orthorhombic iron distannide (Fmmm), ε_[001] = +2%, uniaxial
functional: SevenNet-0 (machine-learned potential)
volume: 18.7 Å³ per atom
expt.: unstrained FeSn2 (I4/mcm): volume = 18.97 Å³/atom (diffraction)

cubic Ga3AlN4 (P-43m)
functional: GGA-PBEsol
volume: 11.1 Å³ per atom

Na2SiO3 (Cmc21)
functional: GGA-PBEsol
volume: 12.9 Å³ per atom
expt.: volume = 12.58 Å³/atom (diffraction)

orthorhombic MgSc2V2Cd (Cmmm), under biaxial strain of +0.8% in the (001) plane
functional: GGA-PBE
volume: 19.6 Å³ per atom

trigonal IrRuNiAl3 (P3m1)
functional: vdW-DF-cx
volume: 13.0 Å³ per atom

orthorhombic PbSnSSe (Amm2), ε_[100] = -2%, uniaxial
functional: r²SCAN+rVV10
volume: 26.1 Å³ per atom

monoclinic ZrSi2O6 (C2)
functional: GGA-PBE
volume: 16.2 Å³ per atom

L10 CoNi, P = 15 GPa
functional: rev-vdW-DF2
volume: 10.0 Å³ per atom

orthorhombic Pb3S2Se (Immm), ε_[100] = -1.5%, uniaxial
functional: PET-MAD-S 1.6 (machine-learned potential)
volume: 27.6 Å³ per atom

1T-SnSSe
functional: DFT-LDA
volume: 23.0 Å³ per atom

K2S2O4ClF (Pm), -2% uniaxial strain along [100]
functional: DFT-LDA
remark: doubtful: it relaxed to a cell whose proportions differ from the given one's by over 8%
volume: 16.6 Å³ per atom

orthorhombic Pb3TiZr2O9 (Cmmm)
functional: r²SCAN+rVV10
volume: 13.6 Å³ per atom